Calculated properties

According to HISS, V2S3 (R-3c) (at a pressure of 6 GPa) has a density of states within about 0.2 eV of the Fermi energy of 0.157 states/eV per atom.

According to PBEsol, Cd3Pt4In (I4/mmm) has an average volume per atom of 16.8 Å3/atom.

According to r2SCAN, InAl3Sb2As2 (Cm) has a shortest Sb–neighbor distance in the first coordination shell of 2.600 Å and a d_max from Sb to its first coordination shell of 2.747 Å.

According to PBEsol, WRu (P4_2/mmc) has a density of states within about 0.2 eV of the Fermi energy of 1.242 states/eV per atom.

At the PBEsol level, In2Ga3P4Sb (Cm) shows a ΔE_f of -0.25 eV per atom.

According to r2SCAN, kesterite Cu2ZnGeS4 (remark: without LO-TO splitting) has a maximum zone-center phonon frequency (no LO-TO splitting) of 367 cm⁻¹.

At the r2SCAN level, Cd3HgS2Se2 (R3m) shows a ΔE_f of -0.64 eV per atom.

Measurements on CdTe (zinc blende, F-43m) find a band gap of 1.5 eV. At the HSE06 level, CdTe (Pmmn) shows a calculated band gap of 1.56 eV.

According to PBEsol, Mg4InNbO8 (F-43m) (remark: without LO-TO splitting) has a maximum zone-center phonon frequency (no LO-TO splitting) of 784 cm⁻¹.

At the SOGGA level, CoPd3 (P4/mmm) (-2% biaxial strain in the (001) plane) shows a frequency of the lowest Γ-point optical mode (negative values denote imaginary frequencies) of 114.8 cm⁻¹.

At the HSE06 level, WMn2Pt (P4/mmm) (+1.6% uniaxial strain along [110]) shows a net magnetic moment μ of 1.17 Bohr magnetons per atom.

At the PET-MAD-S 1.6 (machine-learned potential) level, Hg6S5Se (P3m1) shows an elastic stiffness constant C44 of 10.35 GPa, a ν_VRH of 0.390, a longitudinal acoustic velocity (polycrystalline average) of 3.038 km s⁻¹, an aggregate shear-wave velocity V_S of 1.292 km s⁻¹ and a Debye temperature from elastic constants of 145.4 K.

According to HSEsol, PtNiGeSi (Pmm2) has a frequency of the lowest Γ-point optical mode (negative values denote imaginary frequencies) of 130.4 cm⁻¹.

At the r2SCAN+D3(BJ) level, BaMgO2 (P3121) shows a ΔE_f of -2.86 eV per atom.

Measurements on unstrained InS (orthorhombic, Pnnm) find a smallest direct gap of 2.58 eV (single crystal, 10 K, optical absorption). At the PBEsol+D3 level, InS (Pnnm) (+1% isotropic strain within the (001) plane) shows a calculated lowest direct bandgap of 1.638 eV.

According to PBEsol, PbCd5S6 (R3) (lattice fixed to that of PbCd5Se6) has a frequency of the lowest Γ-point optical mode (negative values denote imaginary frequencies) of 43.63 cm⁻¹.

According to HSE06, CdZn4S2Te3 (R3m) has a calculated band gap of 1.33 eV.

At the HISS+SOC level, Na2SiN2 (C2/m) (lattice fixed to that of Na2CN2) shows a calculated lowest direct bandgap of 3.337 eV.

At the PET-OMat-S (machine-learned potential) level, HfNiSi4 (C2/m) shows an average volume per atom of 15.7 Å3/atom.

At the TM level, Hf2SiGe3N8 (C2/m) (remark: doubtful: the gap is so narrow that the bands may be inverted) shows an average electron effective mass of 0.18 m0.

According to HSE06, Ta4WC2N3 (P3m1) has a density of states within about 0.2 eV of the Fermi energy of 0.200 states/eV per atom.

At the DD-r2SCANH level, Al2PAsO8 (Cmmm) (+2.4% shear strain between [001] and [100]) shows a calculated lowest direct bandgap of 5.728 eV.

According to SevenNet-0 (machine-learned potential), LaMgAsO (P4/nmm) has a bulk elastic modulus of 68 GPa.

At the M08-SO level, In3BP4 (Amm2) shows a calculated lowest direct bandgap of 2.438 eV.

According to r2SCAN, WMo2 (P-1) (-1.5% isotropic strain within the (010) plane) has a d_max from Mo to its first coordination shell of 2.767 Å and an out-of-plane strain ε_⊥ for the (010) orientation of 1.343 %.

At the PBEsol level, Ti4O (Pm-3m) (lattice fixed to that of Zr4O) shows a density of states within about 0.2 eV of the Fermi energy of 1.087 states/eV per atom, a direction-averaged Drude plasma frequency of 3.142 eV and an orientation-averaged ρλ product of 13.52 10⁻¹⁶ Ω m².

At the PET-OMAD-S+D3(BJ) (machine-learned potential) level, In3Al2As2Sb3 (Imm2) shows an average volume per atom of 28.7 Å3/atom.

According to GFN1-xTB (tight binding), GaAl2As3 (C222_1) has a Debye temperature from elastic constants of 304.3 K.

According to rVV10, Pt5Se6Te4 (P3m1) (at a pressure of 1.5 GPa) (remark: without LO-TO splitting) has a maximum zone-center phonon frequency (no LO-TO splitting) of 191 cm⁻¹.

At the rVV10 level, V2HfWS8 (Pmm2) shows a density of states within about 0.4 eV of the Fermi energy of 0.475 states/eV per atom, a degree of spin polarisation around E_F of 20.47 %, a Voigt–Reuss–Hill shear modulus of 24.48 GPa, an aggregate Young's modulus Y (VRH) of 63.17 GPa, a largest single-site spin moment (m_max) of 0.856 μB and a ν_VRH of 0.290.

At the HSE06 level, Nb5W (Cmmm) shows an average volume per atom of 17.4 Å3/atom.

According to WC, MgHgZn2S4 (P3m1) (remark: doubtful: it includes the strain energy of another functional's geometry) has a ΔE_f of -0.79 eV per atom.